Computed values

* GaAl3N4 in Cm, +1% biaxial strain in the (001) plane, other dimensions held: PBEsol hole conductivity effective mass (directional harmonic mean) 0.694 m_0, E(ε) − E(0) 2.961 meV per atom, avg. in-plane stress (+ = tension) 4.525 GPa
* PtSSe, nanosheet: PBE (remark: doubtful) VBM depth below vacuum 6.33 eV
* monoclinic PtS2Se2Sn in #10: LDA E_form -0.48 eV atom⁻¹
* GaAlN2 in Cm, -3.6% biaxial strain in the (100) plane: PBE electron band mass 0.25 m_0
* orthorhombic CoFeNiPd in #47, -1.5% [010] uniaxial strain: PBE total magnetic moment per atom 1.40 Bohr magnetons per atom; vs measured: unstrained Fe0.25Co0.25Ni0.25Pd0.25 (alloy, Fm-3m): saturation moment per atom 1.458 μB (50 K, isothermal magnetization curve)
* Re2S3Te in P3m1: PBE total magnetic moment per atom 0.09 Bohr magnetons per atom
* Ru2Co2PtSi10 in R3m: r2SCAN volumetric mass density 6.261 g/cm3, average nearest-neighbour interatomic distance 2.348 Å, unit-cell edge length a 3.813 Å, c-axis lattice parameter 50.30 Å, mean bond length between the Pt site and its 8 nearest neighbours 2.493 Å
* GeF4, sheet: PBE0 VBM depth below vacuum 12.90 eV